Simulation summary

[DFT-r2SCAN] hexagonal HCoOCl in P6_3mc, up-down-up-down spin configuration: largest spin moment on one atom = 2.564 μB, energy relative to the parallel start = 2.694 meV per Co atom
[HSE12] HfTi2Cr2N5 in R3m, +2.4% biaxial strain in the (0001) plane: volume = 10.0 Å³/atom
[SCAN] tetragonal RhTi in P4/mmm: volume = 14.6 Å³/atom [lab value: volume 14.95 Å³/atom (diffraction)]
[PET-OMAD-S (machine-learned potential)] In3Ga2As2Sb3 in Cm: formation energy = -0.13 eV/atom
[SevenNet-0 (machine-learned potential)] monoclinic ZrHf5N2 in C2: shear modulus (Hill average) = 38.21 GPa, Young's modulus (Hill average) = 106.2 GPa, Poisson's ratio (Hill average) = 0.389, longitudinal speed of sound in a polycrystal = 4.220 km/s, transverse speed of sound in a polycrystal = 1.797 km/s, elastic Debye temperature = 231.8 K
[MS2] trigonal Pd2LaBaP2 in P-3m1: calculated band gap = 0.00 eV
[DFT-PBEsol] tetragonal MnCaAsH in P4/nmm, at a pressure of 10 GPa: magnetic moment = 0.40 μB/atom
[DFT-PBEsol] tetragonal Al2AuLiSe4 in I-42m: density = 5.149 g/cm³, mean distance to the nearest neighbour = 2.444 Å, lattice constant a = 5.523 Å, lattice constant c = 12.13 Å, mean distance from the Au site to its 4 nearest neighbours = 2.584 Å
[DFT-HSE06] trigonal CuAl2 in P-3m1: calculated band gap = 0.00 eV [lab value: CuAl2 (CuAl2 type, I4/mcm): band gap 0 eV (a metal, no gap)]
[DFT-PBEsol] orthorhombic Bi2Sb2Se3Te3 in Imm2: volume = 28.6 Å³/atom
[DFT-PBEsol] YPo in Fm-3m: density of states within about 0.2 eV of the Fermi level = 0.644 states/eV per atom, mean Fermi velocity = 7.137 10⁵ m/s
[DFT-r2SCAN] L12 TiPt3 in Pm-3m, +1% uniaxial strain along [001], other dimensions held (remark: doubtful): density of states within about 0.2 eV of the Fermi level = 0.389 states/eV per atom, mean Fermi velocity = 2.644 10⁵ m/s